Simulation summary

At the GFN1-xTB (tight binding) level, a 2D sheet of TiSSe (+1.2% in-plane uniaxial strain perpendicular to the shortest lattice vector) shows an E_strained − E_unstrained of 0.528 meV/atom and a 2D uniaxial stress σ (positive in tension) of 0.490 N/m.
According to PBE, tetragonal ordered Cd0.5Zn0.5Te (P-4m2, No. 115) (ε_biax = -3% in the (001) plane, all other strains zero) (remark: doubtful) has a static k value of 11.6.
According to PET-MAD-S 1.6 (machine-learned potential), monoclinic ordered Mo0.5W0.5TiO4 (Cm, No. 8) has an average volume per atom of 12.2 Å^3/atom.
According to HSE06, orthorhombic ZnSiP2 (Pmn21, No. 31) (remark: doubtful: it includes the strain energy of another functional's geometry) has a ΔE relative to the I-42d configuration of 90.83 meV/atom.
At the r²SCAN level, a 2D sheet of ZrSSe (remark: doubtful) shows a conduction band minimum below the vacuum level of 5.08 eV.
According to PBEsol, rhombohedral FeRuAl2O6 (R3, No. 146) (+0.75% (0001) biaxial strain) (remark: doubtful) has a calculated bandgap of 0.00 eV.
At the r²SCAN level, cubic HfO2 shows a lowest optical phonon frequency at Γ (imaginary shown as negative) of 238.2 cm⁻¹, an average high-frequency dielectric constant of 4.912, an isotropically averaged refractive index n(λ → ∞) of 2.216 and an optical anisotropy Δn (ne − no) of 0.000. In the lab, HfO2 (phase not stated) shows an electronic permittivity of 4 (refractive index squared) and a refractive index of 1.95 (infrared).
According to PBEsol, α-LiAlO2 (R-3m) (+2.4% biaxial strain in the (0001) plane, other dimensions held) has a calculated lowest direct band-gap energy E_dir of 5.830 eV.
According to PBE+D3(BJ), orthorhombic MoW2NbSe8 (Imm2, No. 44) has a unit cell dimension a of 3.317 angstrom, a b-axis lattice constant of 25.24 angstrom, a lattice parameter c of 5.748 angstrom, a crystal density of 8.203 g cm⁻³, an average nearest-neighbor distance of 2.542 angstrom and a d_min(Se–first shell) of 2.537 angstrom.
At the PBEsol level, MgCdHgSe3 (P3m1) (-1.6% biaxial strain in the (11-20) plane) (remark: doubtful: the gap is so narrow that the bands may be inverted) shows an average electron effective mass of 0.04 m_0.
At the PBE+D3 level, trigonal CuI (P3m1, No. 156) shows an average electron effective mass of 0.23 m_0. Experiment gives CuI (F-43m) an electron mass of 0.3 m_e (quoted handbook value).
According to PET-OMat-S (machine-learned potential), monoclinic Mo3TaCN (Cm, No. 8) (+2.25% (001) biaxial strain) has an average volume per atom of 12.9 Å^3/atom.
At the r²SCAN level, orthorhombic NbPb2ScO6 (Amm2, No. 38) (ε_biax = -1.5% in the (001) plane, all other strains zero) (remark: doubtful) shows an average electron effective mass of 1.01 m_0.
At the optB88-vdW level, hexagonal MoNbSe4 (P-6m2, No. 187) shows an average volume per atom of 22.1 Å^3/atom.
According to PET-MAD-S 1.6 (machine-learned potential), orthorhombic GaP2N3 (Cmcm, No. 63) (remark: doubtful: it includes the strain energy of another functional's geometry) has a ΔEf of 0.28 eV/atom.
At the PBE+D3(BJ) level, rhombohedral Bi2SnP2I2 (R3m, No. 160) (external pressure of 6 GPa) shows an average volume per atom of 25.4 Å^3/atom.